- monoclinic TiRuP2 (P2_1/m): r2SCAN+rVV10 enthalpy of formation -0.9 eV atom⁻¹
- orthorhombic KCuH2 (Fddd): DFT-r2SCAN cell volume per atom 16 Å3/atom
- orthorhombic Hf5NiIr4 (Cmcm): DFT-r2SCAN enthalpy of formation -0.9 eV atom⁻¹
- La2MnTcO6 (P21/c): r2SCAN+U density 6.72 g cm⁻³, energy relative to competing phases -43 meV atom⁻¹
- cubic NbCoSn (F-43m): DFT-r2SCAN density 8.62 g cm⁻³, energy relative to competing phases -157 meV atom⁻¹, E_coh 5.11 eV atom⁻¹ [experiment: density = 8.54 g/cm³ (MgAgAs type, X-ray density)]
- cubic Cs2Cr2O5 (I2_13): r2SCAN+U magnetic moment per atom 0.0 μ_B/atom
- orthorhombic sodium nickel fluoride (Cmcm): DFT-PBE highest magnetic moment on any atom 1.63 Bohr magnetons, magnetization 0.00 T, energy of the lowest non-ferromagnetic order relative to the ferromagnetic state -20 meV per magnetic atom [experiment: NaNiF3 (orthorhombic, Pnma): ordered moment = 2 μB (for Ni, 4.2 K); NaNiF3 (phase not stated): saturation moment per atom = 0.0118 μB (in a saturating field, 77 K, weak ferromagnetic moment of canted antiferromagnet)]
- orthorhombic ordered Na0.5Li2.5BN2 (Cmcm): derived from the RPA on formation and cohesion (on PBEsol's orbitals) ΔE_f per N atom (RPA) -2.52 eV
- CuO (P42/mmc), double counting: following, kelvin: 600: PBEsol+DMFT at 600 K magnetic-ion contribution to the states at the poorer edge of that gap 48 %
- orthorhombic IrSbS (Pca2_1): vdW-DF3-opt2 cell volume per atom 19 Å3/atom [experiment: volume = 18.23 Å³/atom (diffraction)]
- cubic Cu2ZnO4 (Fd-3m), compare: mixture: DFT-PBEsol GGA-PBEsol atomic volume 10.10 Å3/atom, formation energy calculated with the PBEsol functional -0.721 eV atom⁻¹, maximum local magnetic moment (PBEsol) 0.86 Bohr magnetons
- KAgPdBr6 (P21): r2SCAN+rVV10 magnetic moment per atom 0.0 μ_B/atom